Simulation summary

At the PBEsol level, tetragonal InB2N2P in I-4m2, #119 shows an elastic tensor component C44 of 128.2 GPa, a Hill-averaged Poisson ratio of 0.241, a HV (empirical estimate) of 17.83 GPa, a polycrystalline longitudinal elastic wave velocity vl of 8.261 km s⁻¹, a polycrystalline shear wave velocity of 4.826 km s⁻¹ and an elastic Debye temperature θD of 723.9 K.
At the LDA level, O3-NaRhO2 in R-3m shows a volume per atom of 10.3 Å³/atom. Experiment gives it a volume of 10.75 Å³/atom (diffraction).
At the PBE level, B2 HfRu in Pm-3m shows a bulk modulus B0 of 194 GPa.
According to r2SCAN, cubic cesium titanium(IV) chloride in Fm-3m, #225 ((001) biaxial strain, ε = +1.6%) has an energy difference ΔE with respect to the unstrained lattice of 0.450 meV per atom and an average in-plane stress (σxx + σyy)/2 (tensile > 0) of 0.282 GPa.
At the r2SCAN level, AlB2-type MgB2 in P6/mmm (remark: doubtful: it includes the strain energy of another functional's geometry) shows a heat of formation of -0.19 eV atom⁻¹. Measurements on it find a formation enthalpy of -13.3 kcal/mol (298 K).
At the PBEsol level, tetragonal Al2AsSb in P-4m2, #115 (at 3 gigapascals) shows an electron effective mass m* of 0.16 m_e.
At the PET-OMat-S (machine-learned potential) level, NaInO2 in R-3m (+1% uniaxial strain along [0001]) shows an average κL at 300 K of 7.795 W/mK, a basal-plane (⊥ c) lattice thermal conductivity at T = 300 K of 10.09 W/mK, a lattice thermal conductivity κL along c at 300 K of 3.216 W/mK and an isotopically pure lattice thermal conductivity κ_pure at 300 K, averaged over x, y and z of 7.802 W/mK.
According to PBEsol, CsCl-type LaCd in Pm-3m (remark: without LO-TO splitting) has a highest phonon wavenumber at q = 0 (without LO–TO splitting) of 104 cm-1.
According to PET-OMat-S (machine-learned potential), tetragonal HfZrTi2N4 in P4/mmm, #123 (remark: without LO-TO splitting) has a highest phonon wavenumber at q = 0 (without LO–TO splitting) of 588 cm-1.
At the PET-OMAD-S (machine-learned potential) level, rhombohedral barium fluosilicate in R-3m, #166 shows a Hill shear modulus of 26.40 GPa, a Hill-averaged Young's modulus of 68.55 GPa, an elastic tensor component C11 of 96.70 GPa, an elastic tensor component C12 of 38.10 GPa, an elastic tensor component C13 of 28.97 GPa and an elastic tensor component C33 of 126.5 GPa.
At the PBEsol level, tetragonal Ga3Sb2As in I-4m2, #119 shows a mass density of 5.493 g/cm³, a mean distance to the closest neighbouring atom of 2.566 Å, an a-axis length of 4.229 Å, a length of lattice vector c of 17.84 Å and an average distance from the Sb site to its 4 nearest neighbors of 2.624 Å.
At the PET-OMat-S (machine-learned potential) level, rhombohedral InBPSb in R3m, #160 shows a heat of formation of 0.11 eV atom⁻¹.
At the r2SCAN level, trigonal Zr2CP in P-3m1, #164 shows an electrical resistivity at 300 K of 112.2 micro-ohm cm.
At the r2SCAN level, tetragonal B2NAs in P-4m2, #115 ((100) biaxial strain, ε = -1%) shows a length of lattice vector c of 4.237 Å, a mass density of 4.877 g/cm³, a mean distance to the closest neighbouring atom of 1.770 Å, a minimum first-shell distance around N of 1.700 Å, a distance from N to its farthest first-shell neighbor of 1.718 Å and a strain perpendicular to the (100) plane of 0.340 %.
According to PBEsol, hexagonal NiSe in P63/mmc has a bulk modulus B0 of 138 GPa.
According to PBEsol, tetragonal NbTiMo in I4mm, #107 (remark: doubtful: the cell is unstable against strain in DFT) has an elastic tensor component C11 of 269.6 GPa, an elastic tensor component C12 of 122.8 GPa, an elastic tensor component C13 of 128.0 GPa, an elastic tensor component C33 of 254.9 GPa and an elastic tensor component C44 of -35.58 GPa.
At the r2SCAN level, hcp strontium in P6_3/mmc, #194 shows an electrical resistivity at 300 K of 11.9 micro-ohm cm. Experimentally, Sr (fcc, Fm-3m) has a resistivity of 13.5 μΩ cm (300 K).
At the PBEsol level, trigonal BeZn2S3 in P3m1, #156 ((10-10) biaxial strain, ε = +3%) shows a volume per atom of 18.2 Å³/atom.
At the WC level, palladium shows an average DOS within approximately ±0.2 eV of the Fermi level of 2.135 states/eV per atom, a mean Fermi speed of 2.964 10⁵ m/s, a Drude plasma energy ħω_p averaged over directions of 7.456 eV and an orientation-averaged ρλ product of 4.093 10⁻¹⁶ Ω m². Experimentally, it has a plasma energy of 5.67 eV (from infrared Drude fit, optical).
According to revPBE, hcp Li in P63/mmc has a computed energy band gap of 0.00 eV. Experiment gives Li (bcc, Im-3m) a band gap of 0 eV (a metal, no gap).
According to PBEsol, Ir3Ag in P4/mmm has a mass density of 19.36 g/cm³, a mean distance to the closest neighbouring atom of 2.683 Å, an a-axis length of 2.726 Å, a length of lattice vector c of 7.902 Å and an average distance from the Ir site to its 12 nearest neighbors of 2.729 Å.
At the PET-OMat-S (machine-learned potential) level, tetragonal Na2HgO2 in I4/mmm, #139 shows a volume per atom of 16.1 Å³/atom. When it is measured, the volume is 15.58 Å³/atom (diffraction).
According to r2SCAN, TiMoC in I-4m2 has an elastic tensor component C33 of 261.9 GPa, an elastic tensor component C44 of 93.40 GPa, a Drude plasma energy ħω_p averaged over directions of 3.075 eV, an intraband plasma energy for polarisation parallel to the basal plane of 3.054 eV, a Drude plasma frequency for light polarized along c of 3.116 eV and an orientation-averaged ρλ product of 16.65 10⁻¹⁶ Ω m².
According to r2SCAN, Ta2WCu in P4/mmm has a bulk modulus B0 of 220 GPa.